Computed values

Q: What does Stillinger-Weber (force field) give for Zn2SeTe [P3m1, #156]?
A: The single-crystal elastic constant C44 is 28.31 GPa, the polycrystalline Poisson's ratio ν (Hill average) is 0.316, the longitudinal wave velocity of the polycrystalline aggregate is 4.721 km s⁻¹, the transverse sound velocity v_t of the polycrystalline aggregate is 2.448 km s⁻¹ and the θ_D from the mean sound velocity is 276.6 K.

Task: estimate the MACE-MPA-0 (machine-learned potential) result for VHfCN [P4/mmm].
Answer: E_f -0.94 eV atom⁻¹

Task: estimate the rev-vdW-DF2 result for ZnCu3S4 [P4mm, #99] (at the lattice parameters of CdCu3S4).
Answer: average nearest-neighbor distance ⟨d_NN⟩ 2.315 Å and average Zn-site bond length (8 nearest neighbors) 2.927 Å

Task: estimate the DFT-PBEsol result for ScCrH2 [Pmmm, #47] (+2% [001] uniaxial strain).
Answer: net magnetic moment μ 0.54 Bohr magnetons per atom

Task: estimate the WC result for LaCuOS [P4/nmm, #129] (-3% [110] uniaxial strain).
Answer: computed band gap 1.58 eV
In the lab, unstrained LaCuOS (ZrCuSiAs type, P4/nmm) shows a band gap of 3.1 eV (direct).

Task: estimate the DFT-PBE result for Mg2SnGeO6 [R3, #146].
Answer: computed band gap 2.96 eV

Q: What does EAM (force field) give for Pt2NiAg2Cu7 [Pmm2, #25] (biaxial ε_∥ = +1%, (001) plane)?
A: The E_strain is 0.683 meV/atom and the ⟨σ_∥⟩ (tension positive) is 0.831 GPa.

Q: What does PBE+D3 give for SrHg [Pm-3m]?
A: The average DOS within approximately ±0.2 eV of the Fermi level is 0.631 states/eV per atom, the ⟨v_F⟩ is 6.341 10⁵ m/s, the G_H is 17.06 GPa, the Hill-averaged Young's modulus is 43.01 GPa, the single-crystal elastic constant C11 is 49.10 GPa and the single-crystal elastic constant C12 is 20.32 GPa.

Task: estimate the PET-OMat-S (machine-learned potential) result for KEuAg2As2 [P-3m1, #164] (remark: without LO-TO splitting).
Answer: highest optical phonon frequency at Γ 174 cm⁻¹

Q: What does DFT (LDA) give for SbVSe4 [P-6m2, #187] (biaxial ε_∥ = -1%, (0001) plane)?
A: The net magnetic moment μ is 0.15 Bohr magnetons per atom.

Q: What does DFT (LDA) give for GeZr2O6 [Immm, #71]?
A: The average electron effective mass is 0.52 m₀.

Q: What does WC give for SnGe3Se4 [C2/m, #12] (biaxial ε_∥ = -1%, (001) plane)?
A: The volume is 23.1 Å3/atom.

Task: estimate the DFT-PBE result for cubic LaAlO3 [Pm-3m] (-1% biaxial strain in the (001) plane).
Answer: E_strain 2.717 meV/atom and ⟨σ_∥⟩ (tension positive) -3.804 GPa

Q: What does GW (G0W0 from PBEsol) give for BaPbZr2O6 [Pmm2]?
A: The computed band gap is 4.34 eV.

Q: What does GFN1-xTB (tight binding) give for 27R-SiC (-1.6% [1-100] uniaxial strain)?
A: The directionally averaged hole effective mass (harmonic mean) is 1.053 m₀.
As measured, unstrained SiC (6H, P63mc) has a hole mass of 1 m_e (single overall value).

Q: What does DFT-PBE give for Cd2SeTe [P-6m2, #187] (remark: doubtful)?
A: The E_f is -0.33 eV atom⁻¹.

Q: What does HSE06@PBE give for W2Mo2S5Se3 [Cm]?
A: The computed band gap is 1.29 eV.

Q: What does DFT-PBE give for diamond cubic Si [Fd-3m, #227]?
A: The volume is 20.5 Å3/atom.
In experiments on it, the volume is 20.02 Å³/atom (diffraction).

Q: What does PET-OMat-S (machine-learned potential) give for SrPbP [P-6m2]?
A: The E_f is -0.42 eV atom⁻¹.

Task: estimate the DFT (r2SCAN) result for CsVBr3 [P63/mmc, #194] (remark: not the ground state).
Answer: volume 32.7 Å3/atom
Experiment gives it a volume of 31.36 Å³/atom (diffraction).

Task: estimate the HSE06@PBE result for zincblende ZnS [F-43m, #216].
Answer: computed band gap 3.31 eV
Measurements on ZnS (F-43m) find a band gap of 3.6 eV (β, 0 K).

Q: What does AM05 give for Ba8NBi4F [C2/m, #12] (+1% [001] uniaxial strain)?
A: The E_strain is 0.653 meV/atom and the uniaxial stress (tension positive) is 0.543 GPa.

Q: What does DFT-PBEsol give for AgCu3As4S4 [Pm, #6] (biaxial ε_∥ = -1%, (001) plane)?
A: The volume is 19.6 Å3/atom.

Task: estimate the PBE+D3(BJ) result for ZrS2 [P63mc, #186].
Answer: directionally averaged hole effective mass (harmonic mean) 0.689 m₀